How well do first-principles methods describe C6H8FNO2 (P41)?

### Lattice constant c
| source | value | notes |
|---|---|---|
| HSE06+D3 | 13.94 Å | calculated |
| experiment | 13.975 Å | 150 K, diffraction |

### Lattice constant a
| source | value | notes |
|---|---|---|
| HSE06+D3 | 6.55 Å | calculated |
| experiment | 6.596 Å | 150 K, diffraction |

### Volume
| source | value | notes |
|---|---|---|
| HSE06+D3 | 8.308 Å³/atom | calculated |
| SevenNet-0+D3(BJ) (machine-learned potential) | 8.37 Å³/atom | calculated |
| r2SCAN+D3(BJ)-ATM | 8.227 Å³/atom | calculated |
| r2SCAN+rVV10 | 8.02 Å³/atom | calculated |
| rVV10 | 8.138 Å³/atom | calculated |
| experiment | 8.45 Å³/atom | 150 K, diffraction |